Compound, Symmetry, Case, experiment, Theory, Remark, Result
ZrPt₂S₂Te₄, "P3m1, no. 156", -, -, LDA, -, density of states N(E) averaged over approximately EF ± 0.2 eV 0.390 states/eV per atom
AgCuHgSiSe₄, "I4̄, no. 82", -, -, AM05, -, atomic volume 23.8 Å³ per atom
Cu2CdSiSeTe3, Cm, -2% uniaxial strain along [100], -, PBEsol, -, calculated VBM–CBM gap 0.33 eV
Ru₂ZnP, "P4/mmm, no. 123", -, -, PBEsol, without LO-TO splitting, highest optical phonon frequency at Γ 341 1/cm
LaCuN, P42/mmc, -, -, PBEsol, -, minimum optical phonon frequency ω_min at the Γ point (imaginary modes negative) 55.08 1/cm
CoCuPd₈, "Cmmm, no. 65", at 3 GPa, -, PBEsol, -, minimum optical phonon frequency ω_min at the Γ point (imaginary modes negative) 91.37 1/cm
YSbO₂F₂, "P4̄m2, no. 115", -, -, mBJ, -, direction-averaged hole mass mh (harmonic mean) 1.394 m₀; median ħω of optical transitions 7.630 eV
PbScO₂F, "P2₁/m, no. 11", -, -, PBEsol, -, elastic Debye temperature θD 255.8 K; direction-averaged hole mass mh (harmonic mean) 1.437 m₀
CsVN₂, "Fd3̄m, no. 227", -, -, HSE06, -, calculated VBM–CBM gap 1.25 eV
PdCoO₂ delafossite, -, +1.6% biaxial strain in the (10-10) plane, -, PBEsol+DMFT, -, largest paramagnetic-state d-shell local moment at long times 0.091 Bohr magnetons; largest instantaneous d-shell magnetic moment 1.043 Bohr magnetons; mass enhancement m*/m 1.268
Cs₂VOF₅, "I4mm, no. 107", -, -, PBEsol+DMFT, -, largest paramagnetic-state d-shell local moment at long times 0.000 Bohr magnetons; largest instantaneous d-shell magnetic moment 1.363 Bohr magnetons
Sn3Si2, R3m, -, -, r2SCAN+D3(BJ)-ATM, -, ΔEf 0.14 eV atom⁻¹
Pt₃GeSi₂, "Cm, no. 8", on the lattice of Pt3PdSi2, -, r2SCAN+rVV10, -, density of states N(E) averaged over approximately EF ± 0.2 eV 0.338 states/eV per atom
hexagonal perovskite BaNiO₃, -, +1% biaxial strain in the (0001) plane, -, r2SCAN, -, calculated minimum direct band gap 1.754 eV
MgTiN2, I41/amd, -, -, HSE06, -, ΔEf -1.41 eV atom⁻¹
Ca2PtGaO6, R-3, -, -, r2SCAN, -, minimum optical phonon frequency ω_min at the Γ point (imaginary modes negative) 56.44 1/cm
IrTeCl, "P3m1, no. 156", -, -, PET-MAD-S 1.6+D3(BJ) (machine-learned potential), without LO-TO splitting, highest optical phonon frequency at Γ 236 1/cm
CsMg₄PAs₂, "P4/mmm, no. 123", -, -, r2SCAN, -, atomic volume 26.4 Å³ per atom
CoNiCuAl₃, "Amm2, no. 38", -, -, SG4, -, calculated VBM–CBM gap 0.00 eV
HfFeCoGa, "F4̄3m, no. 216", -, -, PBEsol, -, density of states N(E) averaged over approximately EF ± 0.2 eV 0.197 states/eV per atom; mean Fermi speed 2.478 10⁵ m/s; isotropic shear modulus μ (Hill approximation) 109.2 GPa; E_VRH 277.4 GPa; elastic stiffness constant C11 338.4 GPa; elastic stiffness constant C12 133.2 GPa
LaIBr₂, "Cmc2₁, no. 36", -, -, rVV10, -, CBM effective mass 1.92 m₀
RaO₂, "C2/m, no. 12", -, -, r2SCAN, -, average high-frequency dielectric constant 3.342; mean long-wavelength refractive index 1.828
AgB, "I4/mmm, no. 139", -, -, r2SCAN, -, "minimum optical phonon frequency ω_min at the Γ point (imaginary modes negative) 95.18 1/cm; e-ph resistivity at 300 K (I ∥ ab) 11.07 μΩ cm; ρc (phonon-limited, 300 K) 18.39 μΩ cm; e-ph coupling constant 0.428; electron mean free path at 300 K 9.331 nm"
Cu3Au-type VPt₃, -, "+2% uniaxial strain along [111], other dimensions held", -, MEAM (force field), -, "total energy per atom referenced to zero strain 6.991 meV atom⁻¹; σ (uniaxial, tension positive) 7.498 GPa"
AgBiO₃, "C2/m, no. 12", -, AgBiO3 (R-3): volume = 14.81 Å³/atom (diffraction), HSE06, -, atomic volume 15.6 Å³ per atom
Sc₃Ir₂In, "P4/mmm, no. 123", -, -, r2SCAN, -, atomic volume 18.7 Å³ per atom
In₄NAs₃, "R3m, no. 160", -1.6% biaxial strain in the (0001) plane, -, r2SCAN, -, minimum optical phonon frequency ω_min at the Γ point (imaginary modes negative) 33.77 1/cm
Ag2GeTe3, Cmc21, -, -, r2SCAN, -, calculated minimum direct band gap 0.323 eV
SbFeO3, Pm, -, -, r2SCAN, not the ground state, atomic volume 13.5 Å³ per atom
ZrTa₂GaC₂, "P6₃mc, no. 186", -, -, PBEsol, -, "elastic stiffness constant C33 316.3 GPa; elastic stiffness constant C44 150.4 GPa; VRH Poisson's ratio 0.231; speed of sound (longitudinal, polycrystalline) 5.897 km/s; transverse elastic wave velocity in the polycrystal 3.490 km/s; elastic Debye temperature θD 480.9 K"
Sr₂La₂Ag₂SeS₅, "Cm, no. 8", -, -, r2SCAN, -, average high-frequency dielectric constant 6.045; mean long-wavelength refractive index 2.459
Pd₂Ni, "I4/mmm, no. 139", +2% uniaxial strain along [001], -, OFR2, -, net spin moment 0.49 Bohr magnetons per atom